Computed values

| Crystal | Symmetry | Case | Theory | Remark | Result | measured |
|---|---|---|---|---|---|---|
| CoDy2O14S2Te2 | P-1, #2 | at 300 K | r2SCAN+U | - | intragranular κ_lat along the a axis (grain size 100 nm) 2.2 W/(m K); b-axis κ_ph within one 100 nm crystallite 1.5 W/(m K); grain-interior phonon thermal conductivity parallel to c at 100 nm grain size 1.5 W/(m K) | - |
| DyFe2Ge2 | I4/mmm, #139 | - | r²SCAN | - | spin-wave stiffness 479 meV Å²; exchange stiffness 12 pJ/m | - |
| B4Ir4Mg | P42/nmc, #137 | - | r²SCAN | - | Ir NQCC (absolute value) 141 MHz; Ir NQR frequency ν_NQR (highest line) 80.6 MHz; (V_xx − V_yy)/V_zz at the B site 0.45 | - |
| BaInOsO6 | P312 | - | r²SCAN | - | V_zz at the Os nucleus -39.3 ×10²¹ V/m²; (V_xx − V_yy)/V_zz at the Os site 0.21; Os NQCC (absolute value) 817 MHz; Os NQR frequency ν_NQR (highest line) 411 MHz | - |
| FeIrSb6 | C2/m, #12 | iridium-193 Mössbauer spectra | r2SCAN+rVV10 | - | QS(Ir) -0.31 mm/s; V_zz at the Ir nucleus -1.89 ×10²¹ V/m²; (V_xx − V_yy)/V_zz at the Ir site 0.58 | - |
| Ti5NbC3 | C2/m | - | r²SCAN | - | lowest plasmon frequency 15.86 eV; width of the hyperbolic frequency range 0.00 eV | - |
| Sr8PdIn2 | C2/m | - | r²SCAN | - | In NQCC (absolute value) 144 MHz; In NQR frequency ν_NQR (highest line) 23.0 MHz | - |
| AgIr5Sc6 | Immm, #71 | - | r²SCAN | - | V_zz at the Ag nucleus -0.46 ×10²¹ V/m²; (V_xx − V_yy)/V_zz at the Ag site 0.92 | - |
| AlAuSe2 | Ibam, #72 | gold-197 Mössbauer spectra | r2SCAN+rVV10 | - | QS(Au) -4.21 mm/s; V_zz at the Au nucleus -39.2 ×10²¹ V/m²; (V_xx − V_yy)/V_zz at the Au site 0.27 | - |
| IrO3Sr | C2/c, #15 | - | r²SCAN | - | V_zz at the Ir nucleus 25.5 ×10²¹ V/m²; (V_xx − V_yy)/V_zz at the Ir site 0.39 | - |
| P4/nmm BiOF(001) on F-43m TiCoSb(100) | - | - | r2SCAN+rVV10 with HSE06 band edges | this method missed its lab check | conduction band offset E_c(BiOF) − E_c(TiCoSb) -0.28 eV | - |
| aluminum antimonide (AlSb) | F-43m, #216 | Sb on the Al site | DD-RSH-CAM | - | (2+/+) charge transition level above the VBM 0.58 eV; (2+/+) charge transition level below the CBM 1.22 eV; (+/0) charge transition level above the VBM 0.99 eV; (+/0) charge transition level below the CBM 0.81 eV; (0/-) charge transition level above the VBM 1.74 eV; (0/-) charge transition level below the CBM 0.07 eV | - |
| Li3Mg2ReO6 | C2/m | - | r2SCAN shifted to the HSE06 gap | - | optical constant n at 589 nm 1.22 | - |
| ordered Zr0.75Ti0.25O2 | I-42m, #121 | Nb dopant on a Ti site | r2SCAN with HSE06 band edges | further charges may be stable | (+/0) charge transition level above the VBM 4.36 eV; (+/0) charge transition level below the CBM 0.77 eV | - |
| Ac3Al2CrO9 | P-3m1 | - | r2SCAN + spin-orbit coupling | - | MCA constant 0.0049 MJ/m³ | - |
| Ga2Mg3Se6 | R3, #146 | - | r2SCAN+rVV10 | - | root-mean-square displacement of Mg along one axis at 0 K 0.061 Å; root-mean-square displacement of Ga along one axis at 0 K 0.046 Å; root-mean-square displacement of Se along one axis at 0 K 0.046 Å | - |
| GdInSeTe | R3m, #160 | - | r2SCAN + spin-orbit coupling | - | orbital magnetic moment of gadolinium with spins along [2 1 −4] 0.025 μB | - |
| CrIr3 | Pm-3m, #221 | - | r²SCAN | - | V_zz at the Ir nucleus -4.28 ×10²¹ V/m²; (V_xx − V_yy)/V_zz at the Ir site 0.00; Ir NQCC (absolute value) 84.5 MHz; Ir NQR frequency ν_NQR (highest line) 42.2 MHz | - |
| K2O6P2Sr | C2/m, #12 | at 300 K | r²SCAN | - | intragranular κ_lat along the a axis (grain size 100 nm) 2.0 W/(m K); b-axis κ_ph within one 100 nm crystallite 1.6 W/(m K); grain-interior phonon thermal conductivity parallel to c at 100 nm grain size 1.8 W/(m K) | - |
| C2CoN7Sr6 | P21212, #18 | at 300 K | r²SCAN | - | κ_ph ∥ c 2.3 W/(m K) | - |
| MgTi3 | P-6m2, #187 | - | r2SCAN + spin-orbit coupling | - | MCA constant 0.013 MJ/m³; magnetic anisotropy ΔE 0.0030 meV per magnetic atom | - |
| CdSiSb2 | I-42d | Si vacancy | HSE | further charges may be stable | (0/2-) charge transition level above the VBM 0.61 eV; (0/2-) charge transition level below the CBM 0.33 eV; (2-/3-) charge transition level above the VBM 0.77 eV; (2-/3-) charge transition level below the CBM 0.17 eV | - |
| Hf3Ir2Zn | Cmmm, #65 | iridium-193 Mössbauer spectra | r²SCAN | - | QS(Ir) 1.07 mm/s; V_zz at the Ir nucleus 6.90 ×10²¹ V/m²; (V_xx − V_yy)/V_zz at the Ir site 0.13 | - |
| rhombohedral germanium telluride | - | - | vdW-DF2, Reuss's bound, as under hydrostatic pressure | - | B_0 18 GPa | bulk modulus = 35 GPa (synchrotron powder XRD in a diamond anvil cell) |